DFT results

| crystal | space group | case | functional | result | experiment |
|---|---|---|---|---|---|
| TiRhPt6BeSi | Imm2 | (001) surface | DFT-r2SCAN | surface energy 1.8 J/m2 | - |
| GaAlGe2Si4Te2 | P3m1 | - | HSE06 with spin-orbit coupling where it matters, over all directions | mean electron effective mass 0.40 m_e | - |
| Mn7CoBi4Sb4 (manganese cobalt bismuth antimonide) | P-1 | - | DFT-r2SCAN | net magnetic moment 1.8 μB/atom | - |
| KNaSn2Cl6 | R3 | - | r2SCAN+rVV10 | shear modulus 2 GPa; Young's modulus 7 GPa | - |
| Be2Ti3O8 | C2/m | - | r2SCANh | net magnetic moment 0.0 μB/atom | - |
| LaAcAs2 (lanthanum actinium arsenide) | R-3m | temperature: 300 | Boltzmann equation in PET-MAD, on a structure that the potential relaxed and DFT didn't | mean lattice thermal conductivity at 300 K by the Boltzmann equation in a learned potential 8.55 W/(m K); lattice thermal conductivity in its best direction at 300 K by the Boltzmann equation in a learned potential 8.81 W/(m K); lattice thermal conductivity in its worst direction at 300 K by the Boltzmann equation in a learned potential 8.04 W/(m K); ratio of the best direction's lattice thermal conductivity to the worst's at 300 K by the Boltzmann equation in a learned potential 1.10; mean lattice thermal conductivity with one isotope of each element at 300 K by the Boltzmann equation in a learned potential 8.55 W/(m K); mean width of the phonons, as a share of their frequency, at 300 K by the Boltzmann equation in a learned potential 0.62 % | - |
| Cd2AgBaNa2P3 | C2221 | - | DFT-r2SCAN | ratio of r2SCAN's gap to the mean electron mass 5.6 eV/mₑ | - |
| magnesium indium sulfide (MgIn2S4) | Imma | - | r2SCAN+rVV10 | volume 22 Å³/atom | MgIn2S4 (Fd-3m): volume = 21.80 Å³/atom (diffraction) |
| LiTiAl6 intermetallic | Fm-3m | - | DFT-r2SCAN | computed band gap 0.0 eV | - |
| Cs6LuScB4O12 | P1 | temperature: 300 | Boltzmann equation in PET-MAD, on a structure that the potential relaxed and DFT didn't | mean lattice thermal conductivity at 300 K by the Boltzmann equation in a learned potential 0.47 W/(m K); lattice thermal conductivity in its best direction at 300 K by the Boltzmann equation in a learned potential 0.57 W/(m K); lattice thermal conductivity in its worst direction at 300 K by the Boltzmann equation in a learned potential 0.34 W/(m K); ratio of the best direction's lattice thermal conductivity to the worst's at 300 K by the Boltzmann equation in a learned potential 1.69; mean lattice thermal conductivity with one isotope of each element at 300 K by the Boltzmann equation in a learned potential 0.47 W/(m K); mean width of the phonons, as a share of their frequency, at 300 K by the Boltzmann equation in a learned potential 6.65 % | - |
| barium manganite (BaMnO3) | Pnma | - | DFT-HSE06 | formation energy -2.3 eV/atom | - |
| BiCl3 | R-3c | - | r2SCAN with the gap of HSE06, with independent particles | film's extinction coefficient k at 248 nm 1.05; film's refractive index n at 248 nm 2.71 | - |